Ag2Cu3AuSn2 (space group Pm), (001)-plane biaxial strain: +1% by LDA → electronic DOS in a window of about ±0.2 eV centered on the Fermi energy 0.273 states/eV per atom, elastic strain energy 1.474 meV atom⁻¹, ⟨σ_∥⟩ (tension positive) 1.538 GPa
epsilon-iron monosilicide, (111)-plane biaxial strain: -0.5% by PBE → elastic strain energy 0.862 meV atom⁻¹, ⟨σ_∥⟩ (tension positive) -2.467 GPa
α-Bi2SeO5 (space group Aem2) by rev-vdW-DF2 → harmonic average of the effective mass of holes over crystal directions 1.646 mₑ
Si7C3 (space group R3m) by BLYP (remark: without LO-TO splitting) → highest Γ-point phonon frequency 738 cm⁻¹
TiSSe (space group P-3m1), uniaxial strain ∥ [1-100]: +2% by PBE+D3(BJ) → average transverse strain -0.365 %
titanium(II) bromide, free-standing 2D crystal, +2.4% uniaxial strain along the shortest lattice vector by r2SCAN → electron affinity (EA) 4.32 eV
Nb4CN3 (space group P-3m1), -2.4% biaxial strain in the (11-20) plane by PBE → average volume per atom 10.6 A^3/atom
In2TeS (space group P21/m) by LDA (remark: doubtful: the gap is so narrow that the bands may be inverted) → conduction-band effective mass 0.24 mₑ
BaPbHf2O6 (space group Pmm2) by LAK → conduction-band effective mass 0.89 mₑ
2H-indium monoarsenide, external pressure of 2 GPa by r2SCAN → average volume per atom 27.6 A^3/atom; vs measured: InAs (F-43m) at ambient pressure: volume 27.79 Å³/atom (diffraction)
GaAlO3 (space group Cm), (100)-plane biaxial strain: -2.4%, cell clamped out of plane by PBE0@PBE → computed electronic band gap 6.25 eV; vs measured: GaAlO3 (alloy, R-3c): band gap 6.45 eV (film, XPS energy-loss onset)
CdPb2Te3 (space group P-3m1) by PW91 (remark: doubtful: the gap is so narrow that the bands may be crossed or inverted) → computed min. direct gap 0.817 eV
Ga2AlAs3 (space group Imm2), (001)-plane biaxial strain: +1% by GLLB-SC → computed min. direct gap 1.533 eV
Ru5Si3 (space group Pbam), uniaxial strain ∥ [001]: +2.4% by rSCAN → electronic DOS in a window of about ±0.4 eV centered on the Fermi energy 0.663 states/eV per atom
NbZr2O6 (space group I4/mmm), (110)-plane biaxial strain: +3.6% by PET-OMat-S (machine-learned potential) → elastic strain energy 46.29 meV atom⁻¹, ⟨σ_∥⟩ (tension positive) 18.20 GPa
Li4MgCr3O8 (space group R-3m) by r2SCAN → largest atomic spin magnetic moment 2.640 Bohr magnetons